- rock-salt SrO (Fm-3m), on the r2SCAN structure: GGA-PBEsol (remark: on the structure from r²SCAN) ε_inf 3.86 [experimental value: electronic permittivity 3.31 (square of refractive index)]
- ZnAl2O4 spinel (Fd-3m, #227): r²SCAN+D4 highest Γ phonon frequency (with NAC) 837 1/cm
- cubic Cd4As2I3 (Pa-3, #205): HSE cell parameter a 13.189 Å [experimental value: a = 12.993 Å (single crystal, X-ray diffraction)]
- monoclinic B2S3 (P21/c, #14): PBE0 cell parameter a 4.734 Å, unit-cell parameter b 10.892 Å, c-axis length 19.371 Å, lattice parameter β 91.92 °
- cubic Tm2S3 (Ia-3, #206): r²SCAN (remark: 4f levels left out) calculated band gap 2.6 eV [experimental value: Tm2S3 (cubic): band gap 2.43 eV]
- hexagonal Sc3In (P63/mmc): AM05 cell parameter a 6.351 Å, c-axis length 5.136 Å [experimental value: a = 6.421, c = 5.183 Å (diffraction)]
- tetragonal scheelite BiVO4: revPBE+D3 ε_inf 6.99
- monoclinic BeAl6O10 (P21/c, #14): r²SCAN+rVV10 cell volume per atom 9 Å3/atom
- orthorhombic Cs2CuCl4 (Pnma, #62): r²SCAN orientation-averaged shear modulus G 4.55 GPa, orientation-averaged Young's modulus 12.3 GPa, ν_iso 0.352, c11 23.8 GPa, c12 6.8 GPa, c13 11.1 GPa
- tetragonal BeSO4 (I-4, #82): HSEsol ΔHf -2.0 eV per atom [experimental value: formation enthalpy -1205.2 kJ/mol (298 K)]
- σ-Ta2Al (P42/mnm): r²SCAN+rVV10, corrected for spin-orbit coupling ΔHf -0.3 eV per atom [experimental value: formation enthalpy -34.2 kJ/mol (298 K, Knudsen effusion mass spectrometry)]
- monoclinic Bi3O4Cl (C2/c, #15): HSE cell parameter a 19.524 Å, unit-cell parameter b 5.714 Å, c-axis length 5.764 Å, lattice parameter β 105.41 °
- wulfenite (PbMoO4) (I41/a): r²SCAN0 ε_inf 4.43
- hexagonal Ce3Ga3Ge2O10S3 (P-62c, #190), on the r2SCAN structure: LAK calculated minimum direct band gap 1.05 eV
- orthorhombic Ba2In2Se5 (Pbca, #61): r²SCAN+rVV10 cell volume per atom 31 Å3/atom [experimental value: volume 30.57 Å³/atom (diffraction)]
- RhSn2 (I4/mcm): GGA-PBE cell parameter a 6.494 Å, c-axis length 5.763 Å [experimental value: a = 6.41, c = 5.65 Å (CuAl2 type (C16))]
- tetragonal BaCuSeF (P4/nmm, #129): r²SCAN+D3 cell parameter a 4.196 Å, c-axis length 9.113 Å [experimental value: a = 4.239, c = 9.122 Å]
- monoclinic CsInTe2 (C2/c, #15): LDA (remark: it relaxed far from the starting structure) cell parameter a 12.178 Å, unit-cell parameter b 12.171 Å, c-axis length 17.700 Å, lattice parameter β 102.40 °
- antifluorite Rb2O (Fm-3m): r²SCAN+rVV10 atomisation energy per atom 2.63 eV per atom [experimental value: cohesive energy 2.57 eV per atom]
- orthorhombic CoP (Pnma, #62): vdW-DF-cx cell parameter a 5.030 Å, unit-cell parameter b 3.245 Å, c-axis length 5.491 Å [experimental value: a = 5.6 Å (oP8, on the paper's own axes)]
- Tl4CdI6 (P4/mnc): HSE06, corrected for spin-orbit coupling calculated minimum direct band gap 2.49 eV [experimental value: band gap 2.8 eV (direct)]
- sillenite-type Bi12SiO20: GGA-PBE ΔHf -1.3 eV per atom
- monoclinic K4Ge(P2S6)2 (C2/c, #15): LDA ΔHf -0.7 eV per atom
- LiSrAl3N4 (P-1): RPBE cell volume per atom 12 Å3/atom
- orthorhombic I: LAK cell volume per atom 46 Å3/atom [experimental value: volume 42.63 Å³/atom (diffraction)]
- monoclinic Ga2S3 (Cc): AM05 cell parameter a 11.292 Å, unit-cell parameter b 6.466 Å, c-axis length 7.042 Å, lattice parameter β 121.18 ° [experimental value: a = 11.127, b = 6.412, c = 7.038 Å (monoclinic alpha'-Ga2S3, 300 K, powder XRD, on the paper's own axes)]
- trigonal PtSe2 (P-3m1, #164): B3LYP (remark: it relaxed far from the starting structure; without LO-TO splitting) highest-frequency Γ mode without LO–TO splitting 231 1/cm
- zinc-blende CuCl, on the r2SCAN structure: r²SCANh calculated minimum direct band gap 1.92 eV [experimental value: band gap 3.39 eV (2 K)]
- hexagonal GdAgGe (P-62m, #189): r²SCAN+rVV10 atomisation energy per atom 4.53 eV per atom
- K3NaSn3Se8 (P4/nbm): vdW-DF2 cell volume per atom 34 Å3/atom
- zircon-type GdVO4: LDA spin moment per Gd atom 6.79 μB
- B1 HfC: PBEsol, Reuss's bound at 300 K, on the crystal relaxed again in that bulk elastic modulus 242 GPa [experimental value: bulk modulus 241 GPa (298 K)]